Simulation summary

formula, symmetry, system, functional, remark, calculated energy band gap [eV], measured
PbTi2SnO6, P4/mmm, at 3 GPa, mBJ, -, 1.63, -
cubic Laves phase LaNi2, -, -0.5% biaxial strain in the (110) plane, GGA-PBE, -, 0.00, "unstrained LaNi2 (phase not stated): band gap = 0 eV (a metal, no gap)"
YOI, P4/nmm, -, LDA, -, 3.25, -
AlGa2N3, Imm2, +1.5% biaxial strain in the (001) plane, PBE0@PBE, -, 4.29, "AlGa2N3 (alloy, P63mc): band gap = 4.09 eV (film, photoluminescence peak)"
InGaSc2N4, P-42m, -, HSE06, -, 2.62, -
LiBiHfTiO6, F-43m, at 12 GPa, optB88-vdW, -, 1.59, -
BaCdF4, P4/mmm, -, HSE06@PBE, -, 5.88, -
WSeTe, -, sheet, HSE06@PBE, -, 1.82, -
In6Se5S, -, "nanosheet, -1% biaxial strain in its plane", PBE0@PBE, -, 3.11, -
Nb7MoN8, Pmm2, +2.4% biaxial strain in the (010) plane, r²SCAN, -, 0.00, -
wurtzite magnesium selenide, P6_3mc, -, HSEsol, -, 3.52, "MgSe (zinc blende, F-43m): band gap = 4.05 eV (300 K)"
ilmenite nickel titanate, R-3, +1.2% uniaxial strain along [1-100], GGA-PBE, -, 1.01, -
Mn2SSe, R-3m, spins alternating (10-10) planes, GGA-PBE, -, 0.00, -
HfTiO4, P2/c, "+1% uniaxial strain along [001], other dimensions held", GGA-PBE, -, 3.03, "HfTiO4 (orthorhombic, Pbcn): optical gap = 3.42 eV (nanostructure, nanocrystalline sputtered film, allowed indirect transition, optical transmission)"
NaLaZr2O6, I-42m, -, LDA, -, 3.76, -
TiPdPt2Si3Ge, Pm, -2.25% uniaxial strain along [001], GGA-PBEsol, -, 0.00, -
calcite lutetium borate, -, +2% biaxial strain in the (0001) plane, HSE06@PBE, -, 7.03, -
FeAsS, P21/c, -, RPBE, doubtful, 0.70, band gap = 0.78 eV
CdZnNb2S7, C2, -0.75% biaxial strain in the (001) plane, GGA-PBEsol, -, 0.64, -
CdHgI4, P-4m2, "-2.25% biaxial strain in the (001) plane, other dimensions held", HSE06@PBE, -, 2.37, -
KLiH2Te2, Pm, -1.6% uniaxial strain along [001], HSE06@PBE, -, 3.09, -
strontium titanate (SrTiO3), Pm, on the lattice of BaTiO3, HSEsol, -, 3.39, "unstrained SrTiO3 (cubic perovskite, Pm-3m): band gap = 3.3 eV (indirect, approximate)"
SnSi2, Imm2, +1.12% shear strain between [010] and [001], rev-vdW-DF2, -, 0.33, -
TlAlCl4, I4/mcm, -, GGA-PBEsol, -, 3.65, -
calcium chloride (CaCl2), Fm-3m, -, HSE06, -, 6.29, "CaCl2 (Pnnm): band gap = 10.5 eV (single crystal, XPS and quantum yield)"
melilite-type Ba2CoSi2O7, -, spins alternating (100) planes, r2SCAN0, -, 5.62, -
Co3GeSnS2, R-3m, -1% biaxial strain in the (0001) plane, GGA-PBEsol, -, 0.00, -
K2TaNbO6, Fm-3m, -, r²SCAN, -, 2.22, KTa0.5Nb0.5O3 (alloy): band gap = 3.6 eV
NaAgCl2, P4/mmm, "+2.4% biaxial strain in the (110) plane, other dimensions held", GW (G0W0@PBE), -, 2.98, -
manganese(II) chloride (MnCl2), C2/m, +1% uniaxial strain along [100], rev-vdW-DF2, -, 1.68, -
cubic perovskite CsCaF3, Pm-3m, -, HSE06@PBE, -, 9.01, -
SnPbZr2O6, Pmm2, -, r2SCAN+rVV10, -, 1.84, -